First-principles data

Q: What does PET-OMat-S (machine-learned potential) give for W3Mo5N8 (space group C2/m)?
A: The K0 is 350 GPa.

Q: What does SevenNet-0 (machine-learned potential) give for iron triantimonide (FeSb3) (space group #204) (in the RhSb3 lattice)?
A: The K0 is 58 GPa.
Experiment gives FeSb3 (skutterudite (CoAs3 type), Im-3) a bulk modulus of 86 GPa (powder, high-pressure XRD).

Task: estimate the MACE-MPA-0 (machine-learned potential) result for HfVO4 (space group I41md).
Answer: K0 198 GPa

Task: estimate the MACE-MPA-0 (machine-learned potential) result for Fe3PdPt3Ni5 intermetallic (space group #47).
Answer: K0 209 GPa

Task: estimate the GGA-PBEsol result for AgLiClBr (space group #123).
Answer: K0 43 GPa

Task: estimate the PET-OMat-S (machine-learned potential) result for CuCoAl (space group Pmmm) (on the lattice of CuRhAl).
Answer: K0 59 GPa

Task: estimate the rigid-ion Morse (force field) result for CrFe3O6 (chromium iron oxide) (space group #146).
Answer: K0 231 GPa

Q: What does PBE+D3(BJ) give for B1 magnesium telluride (initial structure: P3221) (remark: doubtful)?
A: The K0 is 55 GPa.

Q: What does PET-OMAD-S (machine-learned potential) give for In7As6Sb (space group #119)?
A: The K0 is 50 GPa.

Q: What does GFN1-xTB (tight binding) give for W2MoReS8 (space group Pmm2) (remark: doubtful: it relaxed to a cell whose proportions differ from the given one's by over 8%)?
A: The K0 is 56 GPa.

Task: estimate the GGA-PBE result for Lu2GaAlO6 (space group R3).
Answer: K0 144 GPa

Q: What does SevenNet-l3i5 (machine-learned potential) give for VCo2PtSi2 (space group P21/m)?
A: The K0 is 205 GPa.

Task: estimate the PET-OMAD-S (machine-learned potential) result for V6SiAs (space group Pm-3).
Answer: K0 186 GPa

Q: What does PET-MAD-S 1.6 (machine-learned potential) give for WC-type niobium(III) nitride?
A: The K0 is 252 GPa.
Experiment gives NbN (hexagonal epsilon-NbN, P63/mmc) a bulk modulus of 360 GPa (powder, synchrotron XRD in diamond-anvil cell).

Task: estimate the GGA-PBEsol result for Mg3ZnSe4 (space group P-43m) (on the lattice of ZnCd3Se4).
Answer: K0 41 GPa

Q: What does Stillinger-Weber (force field) give for Zn6S2Se3Te (space group #8)?
A: The K0 is 81 GPa.

Q: What does PET-MAD-S 1.6 (machine-learned potential) give for LaAg intermetallic (space group #221) (in the LaHg lattice)?
A: The K0 is 38 GPa.
When unstrained LaAg (Pm-3m) is measured, the bulk modulus is 48.9 GPa (270 K, from measured elastic constants).

Task: estimate the r²SCAN result for SiSn (space group #156).
Answer: K0 63 GPa

Q: What does SevenNet-0 (machine-learned potential) give for Co2NiCu intermetallic (space group #187)?
A: The K0 is 225 GPa.

Task: estimate the PET-MAD-S 1.6 (machine-learned potential) result for ScInN2 (scandium indium nitride) (space group #166).
Answer: K0 193 GPa

Q: What does r²SCAN give for elemental sulfur (S) (space group #152)?
A: The K0 is 13 GPa.
As measured, S (orthorhombic, Fddd) has a bulk modulus of 7.7 GPa.

Q: What does SevenNet-l3i5 (machine-learned potential) give for Ge8S3Se2Te3 (space group #12)?
A: The K0 is 36 GPa.

Q: What does GGA-PBEsol give for Pb2GeSe3 (space group #164)?
A: The K0 is 57 GPa.

Q: What does rev-vdW-DF2 give for beta-GaS (space group P63/mmc) (on the lattice of GaSe)?
A: The K0 is 11 GPa.
Experimentally, unstrained GaS (P63/mmc) has a bulk modulus of 37 GPa.

Task: estimate the PET-MAD-S 1.6+D3(BJ) (machine-learned potential) result for ilmenite-type magnesium metastannate.
Answer: K0 163 GPa

Q: What does PET-MAD-S 1.6 (machine-learned potential) give for In3Al5P8 (indium aluminum phosphide) (space group #156)?
A: The K0 is 75 GPa.

Task: estimate the SevenNet-0 (machine-learned potential) result for ReFe2Si (space group Fm-3m).
Answer: K0 301 GPa

Task: estimate the SevenNet-0 (machine-learned potential) result for Mg3CdZn2Te6 (magnesium cadmium zinc telluride) (space group #6).
Answer: K0 36 GPa

Task: estimate the SevenNet-l3i5 (machine-learned potential) result for HfV2W3 intermetallic (space group #65).
Answer: K0 227 GPa

Task: estimate the PET-OMat-S (machine-learned potential) result for Ca2TiMnO6 (space group P4/mmm) (remark: not the ground state).
Answer: K0 157 GPa

Q: What does PET-OMat-S (machine-learned potential) give for quaternary Heusler GaCoFeCr?
A: The K0 is 125 GPa.

Q: What does GGA-PBE give for AgF2H (space group #166)?
A: The K0 is 37 GPa.